Calculated properties

When the NbIr3 (10-10) surface [P63/mmc, No. 194] (9.6 Å thick layer) is calculated with TM (remark: doubtful: it includes the strain energy of another functional's geometry), the surface energy is 3.47 J/m^2.

When Si substituting for Zn in ZnTe (zinc telluride) [F-43m, No. 216] (site fraction 1/16) is calculated with r2SCAN meta-GGA, the substitutional energy is 2.92 eV.

When Sr8Bi3SbO2 [Amm2] is calculated with MACE-MPA-0 (machine-learned potential), the transverse elastic wave velocity in the polycrystal is 2.142 km s⁻¹ and the θD from elastic constants is 223.2 K.

We ran r2SCAN meta-GGA on a neutral U-on-W antisite in UWB4 [Cmmm] (24-atom cell) and found that its density of states within about 0.4 eV of the Fermi energy is 0.568 states/eV per atom, its spin polarization P close to the Fermi level is 18.71 % and its max. atomic spin moment ms is 1.675 μB.

We ran HISS on Zr4Cr2Ti5Mn [Amm2, No. 38] and found that its density of states within about 0.4 eV of the Fermi energy is 0.703 states/eV per atom.

When neutral Ag on the Sb site (site 2 of 2) in AgSbTe2 (silver antimony telluride) [P-3m1, No. 164] (36 atoms per supercell) is calculated with HSE06 hybrid DFT, the density of states within about 0.4 eV of the Fermi energy is 0.352 states/eV per atom.

We ran PBEsol+DMFT on the neutral Hf vacancy (next to 12 Fe, 3 Hf and 1 Ta) in Hf2ZrTaFe8 [P3m1, No. 156] (36 atoms per supercell) and found that its maximum PM-phase persistent d-shell moment is 1.063 μB and its largest instantaneous d-shell moment m_inst is 2.084 μB.

We ran DFT-LDA on the ordered Mg0.2Cd0.4Hg0.4Te (11-20) surface [R3m, No. 160] (4.6 Å thick layer) and found that its electron affinity is 3.47 eV.

We ran r2SCAN meta-GGA on TiFeH [Pmma, No. 51] and found that its mean nearest-neighbour (NN) spacing is 1.865 Å and its average distance between Ti and its 4 nearest neighbours is 2.127 Å.

When the (001) facet of TlCl (thallium chloride) [Fm-3m, No. 225] (9.5 Å thick layer) is calculated with r2SCAN meta-GGA, the calculated bandgap energy is 3.11 eV. Experiment gives bulk TlCl (Pm-3m) a band gap of 3.2 eV (single crystal, luminescence excitation spectra).

We ran r2SCAN meta-GGA on AgCu19 [P-1, No. 2] and found that its density of states within about 0.4 eV of the Fermi energy is 0.282 states/eV per atom.

We ran PET-OMAD-S (machine-learned potential) on LaPtAlSi2 [I4mm, No. 107] and found that its bulk modulus B0 is 107 GPa.

When ScSbO4 [P21/c, No. 14] is calculated with r2SCAN meta-GGA, the strong-absorption onset (α = 10 μm⁻¹) is 4.504 eV, the 589 nm reflectivity is 12.16 %, the refractive index at 589 nm is 2.071, the extinction coefficient at 589 nm is 0.000, the refractive index at 193 nm is 2.260 and the extinction coefficient at 193 nm is 1.073.

We ran r2SCAN meta-GGA on Lu substituting for vanadium in CsCl-type VRu (site fraction 1/16) and found that its cell length a is 3.008 Å, its average nearest-neighbor distance at the 8-coordinate dopant site is 2.729 Å and its ΔV_atom/V_atom is 2.223 %.

When RbLiPbCl6 [P312, No. 149] is calculated with r2SCAN meta-GGA, the mean atomic volume is 30.9 Å3/atom.

We ran GGA-PBEsol on Fe2AlB2 [P4/mbm] and found that its density of states within about 0.4 eV of the Fermi energy is 0.456 states/eV per atom, its spin polarization P close to the Fermi level is -20.98 % and its max. atomic spin moment ms is 1.265 μB. In the lab, Fe2AlB2 (orthorhombic Fe2AlB2 type, Cmmm) shows an ordered moment of 1.4 μB (for Fe, neutron powder diffraction).

We ran r2SCAN meta-GGA on HfWSi2C4 [P3m1, No. 156] and found that its density of states within about 0.4 eV of the Fermi energy is 0.330 states/eV per atom.

When La substituting for Ca in Ba2CaMg3 [P4/mmm] (1 in 4) is calculated with HSE06 hybrid DFT, the substitutional energy is -0.20 eV.

When Pb substituting for In (next to 4 Ca, 2 Ga and 6 In) in ordered CaIn2.5Ga0.5 [I4/mmm, No. 139] (site fraction 1/20) is calculated with r²SCAN+rVV10+SOC (remark: doubtful: it includes the strain energy of another functional's geometry), the substitutional energy is 0.09 eV.

We ran PET-MAD-S 1.6 (machine-learned potential) on Ti2Pd2In [P4/mbm] and found that its elastic modulus C44 is 58.54 GPa, its Poisson's ratio (Hill) is 0.332, its polycrystalline longitudinal sound velocity is 4.948 km s⁻¹, its transverse elastic wave velocity in the polycrystal is 2.481 km s⁻¹ and its θD from elastic constants is 322.4 K.

When the neutral Zr vacancy (site 1 of 3) in Zr5N2 [P-1, No. 2] (28 atoms per supercell) is calculated with r2SCAN meta-GGA, the average outward displacement of the defect's nearest neighbors is 0.140 Å and the largest displacement of a host atom is 0.190 Å.

We ran r²SCAN+rVV10 on the FeAl5 (001) surface [Pmma, No. 51] (6.9 Å thick layer) and found that its surface energy is 1.48 J/m^2.

We ran DFT-LDA on the (001) surface of SrCa2Te3 [Immm] (6.8 Å film) and found that its surface energy is 0.85 J/m^2.

When the ordered Zr0.8Ti0.2N (110) surface [I4/m, No. 87] (20.1 Å thick layer) is calculated with HSE03 (remark: doubtful: it includes the strain energy of another functional's geometry), the surface energy is 2.28 J/m^2.